DFT results

| Compound | Space group | System | observed | Method | Result |
|---|---|---|---|---|---|
| Li2AlO2F | P63/mmc | - | - | DFT-r2SCAN | ΔHf -3.02 eV per atom |
| Ga2SbP | I-42d | - | - | DFT-HSE06 | calculated band gap Eg 1.58 eV |
| D1a WNi₄ | - | - | - | DFT-r2SCAN | vF 2.28 10⁵ m/s |
| CdSc₂S₄ | Fd-3m | - | - | DFT-HSE06 | net magnetization 0.00 μB per atom |
| orthorhombic ZnSnN₂ | Pna2₁ | - | - | DFT-r2SCAN | mean atomic volume 13.5 Å³ per atom |
| Li₂CdGeSe₄ | Pmn2₁ | - | - | DFT-r2SCAN | mean atomic volume 24.8 Å³ per atom |
| NbSeCl₃ | P2/c | - | - | r2SCAN+D4 | ΔHf -1.40 eV per atom |
| ClO₂ | P-1 | - | - | DFT-r2SCAN | ion-clamped dielectric constant (r²SCAN) 5.29 |
| Cs2AgInCl6 double perovskite | Fm-3m | - | - | rev-vdW-DF2 | net magnetization 0.00 μB per atom |
| NiF₄ | I4₁md | temperature: 300 | - | Boltzmann equation in PET-MAD (on a structure that the potential relaxed and DFT didn't) | average κL at 300 K (MLIP, BTE) 9.80 W/(m·K); lattice contribution to the thermal conductivity at 300 K, maximum over all directions (Boltzmann transport, machine-learnt potential) 11.10 W/(m·K); Boltzmann-transport lattice thermal conductivity κl along the poorest-conducting direction at 300 K from a machine-learned force field 7.30 W/(m·K); highest-to-lowest directional ratio of lattice thermal conductivity κl at 300 K obtained by solving the BTE with a machine learning potential (MLP) 1.52; average lattice thermal conductivity without isotope scattering at 300 K from the Boltzmann transport equation with a machine-learned interatomic potential 9.80 W/(m·K); phonon ⟨Γ/ω⟩ at 300 K (MLIP, BTE) 1.5 % |
| CsBiF₄ | P2₁ | - | - | rev-vdW-DF2 | density ρ 5.78 g/cm3; energy relative to the most stable decomposition products 18 meV atom⁻¹ |
| rutile PtO₂ | - | - | PtO2 (P-3m1): band gap = 1.3 eV (film, optical) | DFT-HSE06 | calculated band gap Eg 0.62 eV |